We ran GFN1-xTB (tight binding) on B2NP [Cm] (-0.75% biaxial strain in the (001) plane) and found that its volume per atom is 8.8 Å3/atom.
When SnIn2GeO6 [R3, rhombohedral] is calculated with PBEsol, the volume per atom is 12.8 Å3/atom.
When sodium tetrabromogallate [Cmcm, orthorhombic] is calculated with LDA, the volume per atom is 30.6 Å3/atom.
We ran PBE+U on CoGaO3 [Cmcm, orthorhombic] and found that its volume per atom is 10.5 Å3/atom.
We ran PET-OMAD-S (machine-learned potential) on ZrTaSi2 [P2_1/m, monoclinic] (uniaxial strain ∥ [001]: -2.4%) and found that its volume per atom is 15.9 Å3/atom.
When TaNbCN [P-6] (-0.75% biaxial strain in the (11-20) plane) is calculated with PBE, the volume per atom is 11.8 Å3/atom.
We ran LDA on BaCaTi2O6 [P4/mmm, tetragonal] and found that its volume per atom is 11.7 Å3/atom.
We ran PBE on purple plague (AuAl2) [Fm-3m] (+0.8% uniaxial strain along [001]) and found that its volume per atom is 18.5 Å3/atom. When unstrained AuAl2 (Fm-3m) is measured, the volume is 18.00 Å³/atom (diffraction).
We ran PBEsol on W3Pt [Pm-3m, cubic] and found that its volume per atom is 15.4 Å3/atom.
We ran PBEsol on SrNbSbS6 [P312, trigonal] (uniaxial strain ∥ [0001]: -3%) and found that its volume per atom is 24.4 Å3/atom.
We ran PBE on NbInS2 [P-6m2, hexagonal] and found that its volume per atom is 21.4 Å3/atom.
When delafossite copper indium oxide [R-3m, rhombohedral] (uniaxial strain ∥ [0001]: -3%) is calculated with PBE, the volume per atom is 14.2 Å3/atom. Experiment gives unstrained CuInO2 (R-3m) a volume of 13.60 Å³/atom (diffraction).
When Mg4Al6O12S [I-43m, cubic] is calculated with PBE, the volume per atom is 13.9 Å3/atom.
When vanadium aluminum carbide MAX phase [P6_3/mmc, hexagonal] is calculated with PBEsol, the volume per atom is 11.7 Å3/atom.
When germylene [P2_12_12_1, orthorhombic] is calculated with LDA, the volume per atom is 11.3 Å3/atom.
When Si3C [R3m, rhombohedral] (at 5 GPa) is calculated with GFN1-xTB (tight binding) (remark: doubtful: it relaxed to a cell whose proportions differ from the given one's by over 8%), the volume per atom is 15.6 Å3/atom.
We ran MACE-MPA-0 (machine-learned potential) on B2 NiGa [Pm-3m] and found that its volume per atom is 12.4 Å3/atom. Measurements on it find a volume of 12.09 Å³/atom (diffraction).
We ran PBE+D3(BJ) on Pt3TeSe5 [P3m1] and found that its volume per atom is 20.5 Å3/atom.
We ran r2SCAN+D3(BJ) on zirconium triselenide [P2_1/m, monoclinic] and found that its volume per atom is 24.0 Å3/atom. When it is measured, the volume is 23.74 Å³/atom (diffraction).
When ordered Ge0.125Si0.875 [Pmm2, orthorhombic] (at 2 GPa) is calculated with PET-MAD-S 1.6 (machine-learned potential), the volume per atom is 20.0 Å3/atom.
When ordered Sn0.25Si0.25Ge0.5 [P3m1, trigonal] is calculated with PBE, the volume per atom is 25.8 Å3/atom.
When beta-lithium aluminide is calculated with rSCAN, the volume per atom is 16.0 Å3/atom.
When 1T-TiSe2 [P-3m1] (at 1.5 GPa) is calculated with optB88-vdW, the volume per atom is 21.8 Å3/atom. In experiments on TiSe2 (P-3m1) at ambient pressure, the volume is 21.60 Å³/atom (diffraction).
We ran rev-vdW-DF2 on chromium(II) bromide [P-1, triclinic] and found that its volume per atom is 26.1 Å3/atom.